Calculated properties

formula  symmetry  case  method  remark  result  experiment
Nb3WPt4Si4  Pm  -  PET-OMat-S (machine-learned potential)  -  B0 218 GPa  -
MgSnPbSe3  Imm2, No. 44  -  r2SCAN-L  doubtful: it includes the strain energy of another functional's geometry  enthalpy of formation -0.77 eV/atom  -
C4H8N2O4  C2/m, No. 12  -  HSE06+BSE  -  binding energy of the lowest zero-momentum exciton 2.839 eV; optical gap (lowest bright exciton) 3.511 eV  -
HfSn2Br8  C2/m, No. 12  -  sX-LDA  -  computed energy gap 2.75 eV  -
Pd3CoGe2  P3m1, No. 156  lattice fixed to that of CoNi3Ge2  r2SCAN meta-GGA  -  density of states within about 0.4 eV of the Fermi energy 0.442 states/eV per atom  -
perovskite ScYO3  -  -2% strain applied along the [001] axis  HSE12s  -  optical absorption threshold at 10 per micron 7.071 eV; optical reflectivity at a wavelength of 589 nm 10.77 %; n(589 nm) 1.977; extinction coefficient at 589 nm 0.000; n(193 nm) 2.440; extinction coefficient at 193 nm 0.000  -
Sn5Ru6P  Immm, No. 71  -  r2SCAN meta-GGA  -  enthalpy of formation -0.01 eV/atom  -
rhombohedral CuScO2  -  (0001) plane strained biaxially by +3%  B1WC  -  computed energy gap 3.61 eV  unstrained CuScO2 (3-layer polytype, R-3m): optical gap = 3.88 eV (powder, UV-vis absorption spectra)
Ir6UGe6  P6/mmm, No. 191  -  DFT (PBEsol)  not the ground state  average volume per atom 15.9 Å³ per atom  -
SnPtLa  F-43m, No. 216  -  DFT (PBEsol)  -  computed energy gap 0.00 eV  -
Ta2Mg2O7  C2/m, No. 12  -  GAM  -  optical absorption threshold at 10 per micron 4.653 eV; optical reflectivity at a wavelength of 589 nm 11.09 %; n(589 nm) 1.998; extinction coefficient at 589 nm 0.000; n(193 nm) 2.285; extinction coefficient at 193 nm 0.728  -
RhYP  I4_1md, No. 109  -  DFT (PBEsol)  without LO-TO splitting  highest-frequency Γ mode without LO–TO splitting 391 1/cm  -
Al2W5C3  R-3m, No. 166  -  DFT (PBEsol)  -  average volume per atom 12.6 Å³ per atom  -
GaNCl  C2/m  -  optB86b-vdW  -  computed direct band gap 2.968 eV  -
H4FeO2Cl2  C2/m  -1.5% uniaxial strain along [001]  r2SCAN meta-GGA  -  average volume per atom 12.2 Å³ per atom  unstrained H4FeO2Cl2 (C2/m): volume = 12.06 Å³/atom (diffraction)
PtCo3Ni  R3m  +0.75% uniaxial strain along [010]  DFT (PBEsol)  -  lattice parameter c 30.47 Å; D_calc 12.23 g cm⁻³; average nearest-neighbour interatomic distance 2.458 Å; minimum first-shell coordination distance d_min of Ni 2.433 Å; longest Ni–neighbour distance in the first coordination sphere 2.648 Å; average lateral strain -0.209 %  -
GaNiO3  P6_3/mmc, No. 194  -  DFT (PBEsol)  -  average volume per atom 9.9 Å³ per atom  -
Ni7Ta  Fm-3m, No. 225  -  BLYP  -  magnetic moment per atom 0.09 μB/atom  -
FeKO3  Pm-3m, No. 221  ↑↑ spin arrangement  mBEEF  -  magnetic moment per atom 0.87 μB/atom  -
Pd2CaSiP  I4mm, No. 107  -1% strain applied along the [100] axis  PET-OMat-S (machine-learned potential)  -  average volume per atom 17.2 Å³ per atom  -
Sn2CuAuNi8  P3m1, No. 156  -  TM  -  density of states within about 0.4 eV of the Fermi energy 0.992 states/eV per atom  -
Sn2WS4Se2  P1, No. 1  P1 configuration  r2SCAN+rVV10  -  average volume per atom 23.0 Å³ per atom  -
Cs2CdTiO4  I-4  -  r2SCAN meta-GGA  -  B0 48 GPa  -
CF4 phase II  -  P = 1.5 GPa  optB86b-vdW  -  computed direct band gap 9.782 eV  -